Simulation summary

## In$_{4}$GaAsSb$_{4}$ (R$\bar{3}$m), pressurized to 2 GPa
r2SCAN results
lattice constant a: 4.127 Å
lattice constant c: 51.75 Å
density: 7.121 g/cm³
mean distance to the nearest neighbour: 2.892 Å
shortest distance from Ga to its first shell of neighbours: 2.850 Å
longest distance from Ga to its first shell of neighbours: 2.850 Å

## Pb$_{6}$C$_{5}$Ge (P3m1)
rev-vdW-DF2 results
formation energy: 1.32 eV/atom

## indium monotelluride (I4/mcm), +3% (001) biaxial strain
PBEsol results
lowest optical phonon at the zone centre (negative if imaginary): -42.46 cm⁻¹

## Sc$_{4}$InGaN$_{6}$ (Pm)
PBEsol results
calculated smallest direct gap: 1.030 eV

## LiMg$_{14}$FeO$_{16}$ (P4/mmm)
PBEsol results
largest spin moment on one atom: 3.962 μB

## lithium nitrate (R$\bar{3}$c)
PBE results
lowest optical phonon at the zone centre (negative if imaginary): 114.7 cm⁻¹
mean electronic relative permittivity: 2.602
long-wavelength refractive index (mean over directions): 1.613
birefringence (extraordinary less ordinary index): -0.276
measured: refractive index = 1.435 (trigonal, at 589 nm, least principal value)

## TaNbO$_{5}$ (Pmn2$_{1}$), +3% strain along [001], no Poisson relaxation
PBEsol results
calculated smallest direct gap: 2.744 eV

## ScInAlGaN$_{4}$ (Imma), -1.6% (010) biaxial strain
PBEsol results
hole mass (harmonic mean over directions): 0.652 m_e
energy relative to the unstrained cell: 8.306 meV/atom
mean in-plane stress, positive in tension: -7.971 GPa

## ScInN$_{2}$ (I4$_{1}$/amd), pressurized to 15 GPa
PBEsol results
change in volume: -6.468 %

## tetragonal perovskite barium titanate, -1% axial strain in the [001] direction
PBEsol results
volume: 12.7 Å³/atom
measured: unstrained BaTiO3 (P4mm): volume = 12.86 Å³/atom (diffraction)

## TaWS$_{4}$ (P$\bar{6}$m2), +1.6% axial strain in the [11$\bar{2}$0] direction
optB88-vdW results
density of states within about 0.2 eV of the Fermi level: 0.400 states/eV per atom
energy relative to the unstrained cell: 2.792 meV/atom
uniaxial stress, positive in tension: 2.971 GPa

## CdSn$_{5}$Se$_{6}$ (Cmm2), +0.5% axial strain in the [010] direction
rVV10 results
lattice constant a: 7.586 Å
lattice constant b: 22.41 Å
lattice constant c: 4.085 Å
density: 5.642 g/cm³
mean distance to the nearest neighbour: 2.898 Å
shortest distance from Cd to its first shell of neighbours: 2.734 Å

## TaNbN2 (P-6), -3% uniaxial strain along [0001]
PBE results
mean transverse strain: 0.627 %

## YCuOS (Pmm2), +2.4% (001) biaxial strain
PBEsol results
remark: without LO-TO splitting
highest zone-center phonon frequency: 422 cm-1

## cadmium telluride, +1.5% (001) biaxial strain
PET-OMAD-S (machine-learned potential) results
lowest optical phonon at the zone centre (negative if imaginary): 140.0 cm⁻¹

## germanium dioxide (C2/c)
PBE results
volume: 15.9 Å³/atom
measured: GeO2 (P42/mnm): volume = 9.26 Å³/atom (diffraction)

## PdPtNi$_{2}$ (P4mm), lattice parameters set to CoPtNi$_{2}$ values
PBE results
net magnetic moment: 0.44 μB/atom

## YGaAl$_{2}$N$_{4}$ (C2/m)
PBEsol results
density: 5.489 g/cm³
mean distance to the nearest neighbour: 2.054 Å
lattice constant a: 10.18 Å
lattice constant b: 3.062 Å
lattice constant c: 5.294 Å
β of the conventional cell: 99.86 °

## MgSnAs$_{2}$ (R3m), -3% axial strain in the [0001] direction
MACE-MPA-0 (machine-learned potential) results
energy relative to the unstrained cell: 3.721 meV/atom
uniaxial stress, positive in tension: -1.373 GPa

## Ge$_{2}$BiSb$_{3}$Te$_{8}$, free-standing 2D crystal
PBE0@PBE results
remark: doubtful
electron affinity: 3.80 eV

## TiTaRu$_{2}$ (Fm$\bar{3}$m)
PET-MAD-S 1.6 (machine-learned potential) results
bulk modulus: 169 GPa

## Co$_{3}$Ni$_{3}$Cd$_{2}$C$_{2}$ (Pmmm)
PBE results
calculated band gap: 0.00 eV

## orthorhombic cesium lead bromide (Pnma), +2.4% (001) biaxial strain
PBEsol results
energy relative to the unstrained cell: 3.237 meV/atom
mean in-plane stress, positive in tension: 0.573 GPa

## InAl$_{4}$P$_{5}$ (R3m), -3% axial strain in the [0001] direction
PBEsol results
volume: 21.3 Å³/atom

## B1 indium antimonide
LDA results
remark: without LO-TO splitting
highest zone-center phonon frequency: 110 cm-1
measured: InSb (zinc blende, F-43m): highest zone-centre phonon = 180 cm⁻¹ (Raman spectroscopy)

## WMoO$_{4}$ (Cm), pressurized to 3 GPa
r2SCAN+rVV10 results
remark: doubtful
mean electron effective mass: 0.64 m_e

## molybdenum diselenide, free-standing 2D crystal, lattice parameters set to NbSe$_{2}$ values
PBEsol results
ionization energy: 5.42 eV

## MnFe$_{2}$Co$_{2}$ (Fmmm), +2.25% (001) biaxial strain
MEAM (force field) results
remark: doubtful: it relaxed to a cell whose proportions differ from the given one's by over 8%
volume: 11.8 Å³/atom

## Fe7Pd (Im-3m)
EAM (force field) results
remark: without LO-TO splitting
highest zone-center phonon frequency: 313 cm-1

## Pb$_{2}$SSe (P4/mmm), pressurized to 3 GPa
SevenNet-0 (machine-learned potential) results
volume: 27.0 Å³/atom

## palladium, pressurized to 2.5 GPa
GFN1-xTB (tight binding) results
volume: 15.6 Å³/atom
measured: Pd (Fm-3m) at ambient pressure: volume = 14.75 Å³/atom (diffraction)

## CdIn2Se4 (I-42m), at 1.5 GPa
PET-OMat-S (machine-learned potential) results
volume: 28.7 Å³/atom